Q: What does r²SCAN give for the hafnium niobium carbide HfNb2C3 (P-3m1)?
A: The length of lattice vector a is 3.207 angstrom, the lattice parameter c is 7.835 angstrom, the density is 9.524 g cm⁻³ and the average nearest-neighbor distance ⟨dNN⟩ is 2.257 angstrom.

Task: estimate the rVV10 result for Cl3IPt (C2/m) ((001)-plane biaxial strain: +1.2%).
Answer: length of lattice vector a 11.27 angstrom, lattice parameter b 7.742 angstrom, lattice parameter c 7.905 angstrom, density 5.535 g cm⁻³, average nearest-neighbor distance ⟨dNN⟩ 2.454 angstrom and shortest Cl–neighbor distance in the first coordination shell 2.370 angstrom

Q: What does r²SCAN give for the Ti-Nb-Ni-Zn compound TiNbNi2Zn2 (P-3m1)?
A: The length of lattice vector a is 4.254 angstrom, the lattice parameter c is 5.114 angstrom, the density is 8.057 g cm⁻³, the average nearest-neighbor distance ⟨dNN⟩ is 2.490 angstrom, the shortest Ti–neighbor distance in the first coordination shell is 2.557 angstrom and the longest Ti–X distance (X = first-shell neighbor) is 2.779 angstrom.

Task: estimate the r²SCAN result for the Ag-Al compound AgAl4 (R-3m).
Answer: length of lattice vector a 2.873 angstrom, lattice parameter c 33.97 angstrom, density 4.426 g cm⁻³ and average nearest-neighbor distance ⟨dNN⟩ 2.804 angstrom

Q: What does r²SCAN give for CaAg3Ga2 (Cmmm)?
A: The length of lattice vector a is 5.301 angstrom, the lattice parameter b is 9.751 angstrom, the lattice parameter c is 4.519 angstrom, the density is 7.154 g cm⁻³ and the average nearest-neighbor distance ⟨dNN⟩ is 2.776 angstrom.

Q: What does r2SCAN+D3(BJ) give for S3Se3Sn2Zr (P3m1)?
A: The length of lattice vector a is 3.744 angstrom, the lattice parameter c is 18.20 angstrom, the density is 4.972 g cm⁻³ and the average nearest-neighbor distance ⟨dNN⟩ is 2.631 angstrom.

Q: What does r²SCAN give for GeTe2 (Fdd2) ((001)-plane biaxial strain: -3%)?
A: The length of lattice vector a is 13.17 angstrom, the lattice parameter b is 25.17 angstrom, the lattice parameter c is 8.111 angstrom, the density is 4.859 g cm⁻³, the average nearest-neighbor distance ⟨dNN⟩ is 2.582 angstrom and the shortest Ge–neighbor distance in the first coordination shell is 2.577 angstrom.

Q: What does r²SCAN give for the Sc-Au-Ag compound ScAuAg (I4mm) (under uniaxial strain of +2% in the [110] direction)?
A: The length of lattice vector a is 3.574 angstrom, the lattice parameter c is 8.748 angstrom, the density is 10.40 g cm⁻³, the average nearest-neighbor distance ⟨dNN⟩ is 2.861 angstrom, the shortest Au–neighbor distance in the first coordination shell is 2.856 angstrom and the longest Au–X distance (X = first-shell neighbor) is 2.996 angstrom.

Q: What does r²SCAN give for IO6PtRb (P312) ((11-20)-plane biaxial strain: -0.8%)?
A: The length of lattice vector a is 5.164 angstrom, the lattice parameter c is 6.357 angstrom, the density is 5.656 g cm⁻³, the average nearest-neighbor distance ⟨dNN⟩ is 2.025 angstrom, the shortest Rb–neighbor distance in the first coordination shell is 2.845 angstrom and the longest Rb–X distance (X = first-shell neighbor) is 2.849 angstrom.

Task: estimate the HSE result for Sr3CaBr8 (I4/mmm).
Answer: length of lattice vector a 7.350 angstrom, lattice parameter c 14.70 angstrom, density 3.942 g cm⁻³, average nearest-neighbor distance ⟨dNN⟩ 3.149 angstrom, shortest Br–neighbor distance in the first coordination shell 3.133 angstrom and longest Br–X distance (X = first-shell neighbor) 3.734 angstrom

Q: What does GGA-PBEsol give for SrMg2SnSi (I4mm)?
A: The length of lattice vector a is 4.584 angstrom, the lattice parameter c is 11.78 angstrom, the density is 3.797 g cm⁻³ and the average nearest-neighbor distance ⟨dNN⟩ is 2.850 angstrom.

Q: What does r²SCAN give for the potassium palladium oxide K2PdO2 (Immm)?
A: The length of lattice vector a is 3.133 angstrom, the lattice parameter b is 6.045 angstrom, the lattice parameter c is 8.499 angstrom, the density is 4.470 g cm⁻³, the average nearest-neighbor distance ⟨dNN⟩ is 2.332 angstrom and the average distance d_avg from K to the 17 nearest atoms is 3.174 angstrom.
As measured, K2PdO2 (Immm) has a = 8.523, b = 6.089, c = 3.119 Å (X-ray diffraction, on the paper's own axes) and a density of 4.436 g/cm³ (X-ray density, X-ray diffraction).

Task: estimate the r²SCAN result for BeZnS2 (R3m) (+0.8% biaxial strain in the (0001) plane).
Answer: length of lattice vector a 3.659 angstrom, lattice parameter c 17.80 angstrom, density 3.344 g cm⁻³, average nearest-neighbor distance ⟨dNN⟩ 2.169 angstrom, shortest Zn–neighbor distance in the first coordination shell 2.289 angstrom and longest Zn–X distance (X = first-shell neighbor) 2.319 angstrom

Task: estimate the r²SCAN result for C2SiTi (R3m).
Answer: length of lattice vector a 3.183 angstrom, lattice parameter c 16.03 angstrom, density 3.540 g cm⁻³, average nearest-neighbor distance ⟨dNN⟩ 1.930 angstrom, shortest C–neighbor distance in the first coordination shell 1.897 angstrom and longest C–X distance (X = first-shell neighbor) 2.083 angstrom

Q: What does r²SCAN give for the silver mercury tin sulfide Ag2HgSnS4 (I-42m) (under uniaxial strain of -0.5% in the [001] direction)?
A: The length of lattice vector a is 5.768 angstrom, the lattice parameter c is 11.88 angstrom, the density is 5.573 g cm⁻³, the average nearest-neighbor distance ⟨dNN⟩ is 2.475 angstrom, the shortest Ag–neighbor distance in the first coordination shell is 2.543 angstrom and the longest Ag–X distance (X = first-shell neighbor) is 2.543 angstrom.
Measurements on unstrained Ag2HgSnS4 (orthorhombic) find a density of 5.774 g/cm³ (calculated from lattice parameters, X-ray).

Task: estimate the r²SCAN result for NiSi2P3 (Imm2) (+1% uniaxial strain along [100]).
Answer: length of lattice vector a 3.543 angstrom, lattice parameter b 11.08 angstrom, lattice parameter c 5.267 angstrom, density 3.338 g cm⁻³, average nearest-neighbor distance ⟨dNN⟩ 2.209 angstrom and shortest P–neighbor distance in the first coordination shell 2.176 angstrom
In experiments on NiSi2P3 (Imm2), a = 3.505, b = 11.071, c = 5.307 Å (X-ray diffraction, on the paper's own axes).

Task: estimate the r²SCAN result for Pb2S3SeSn2 (R-3m) (under uniaxial strain of -4.5% in the [0001] direction).
Answer: length of lattice vector a 4.271 angstrom, lattice parameter c 39.35 angstrom, density 6.628 g cm⁻³, average nearest-neighbor distance ⟨dNN⟩ 2.943 angstrom, shortest Se–neighbor distance in the first coordination shell 2.991 angstrom and longest Se–X distance (X = first-shell neighbor) 2.991 angstrom

Q: What does GGA-PBEsol give for La6Al2NO (Fm-3m)?
A: The length of lattice vector a is 9.991 angstrom, the density is 6.110 g cm⁻³ and the average nearest-neighbor distance ⟨dNN⟩ is 2.694 angstrom.

Q: What does r²SCAN give for Mg5VO6 (C2/m)?
A: The length of lattice vector a is 5.176 angstrom, the lattice parameter b is 8.968 angstrom, the lattice parameter c is 5.174 angstrom, the density is 3.937 g cm⁻³, the average nearest-neighbor distance ⟨dNN⟩ is 2.091 angstrom and the lattice parameter β (conventional cell) is 109.5 degrees.

Task: estimate the HSE result for the gallium oxide Ga2O3 (Pbcn) ((010)-plane biaxial strain: +0.5%).
Answer: length of lattice vector a 7.386 angstrom, lattice parameter b 4.973 angstrom, lattice parameter c 5.131 angstrom, density 6.606 g cm⁻³, average nearest-neighbor distance ⟨dNN⟩ 1.936 angstrom and shortest Ga–neighbor distance in the first coordination shell 1.935 angstrom
When unstrained Ga2O3 (α, R-3c) is measured, the density is 6.48 g/cm³ (293 K).

Task: estimate the r²SCAN result for the barium iodide BaI2 (P-62m).
Answer: length of lattice vector a 9.223 angstrom, lattice parameter c 5.220 angstrom, density 5.067 g cm⁻³ and average nearest-neighbor distance ⟨dNN⟩ 3.577 angstrom
Measurements on BaI2 (P-62m) find a = 9.147, c = 5.173 Å (anti-Fe2P type, powder, high-pressure form). Measurements on BaI2 (C23, Pnma) find a density of 5.15 g/cm³.

Task: estimate the r²SCAN result for the lanthanum yttrium palladium oxide LaY3Pd4O10 (Pm) ((001)-plane biaxial strain: +2.4%).
Answer: length of lattice vector a 6.633 angstrom, lattice parameter b 5.643 angstrom, lattice parameter c 6.319 angstrom, density 6.962 g cm⁻³, average nearest-neighbor distance ⟨dNN⟩ 2.106 angstrom and shortest Pd–neighbor distance in the first coordination shell 2.020 angstrom

Q: What does r²SCAN give for NaNiO2 (P21/c)?
A: The length of lattice vector a is 5.418 angstrom, the lattice parameter b is 3.003 angstrom, the lattice parameter c is 5.004 angstrom, the density is 4.835 g cm⁻³, the average nearest-neighbor distance ⟨dNN⟩ is 1.992 angstrom and the lattice parameter β (conventional cell) is 106.4 degrees.
Measurements on NaNiO2 (monoclinic low-temperature form, C2/m) find a density of 4.72 g/cm³.

Task: estimate the r²SCAN result for Mg6S5Se (C2/m).
Answer: length of lattice vector a 6.430 angstrom, lattice parameter b 11.14 angstrom, lattice parameter c 6.428 angstrom, density 2.947 g cm⁻³, average nearest-neighbor distance ⟨dNN⟩ 2.587 angstrom and lattice parameter β (conventional cell) 109.5 degrees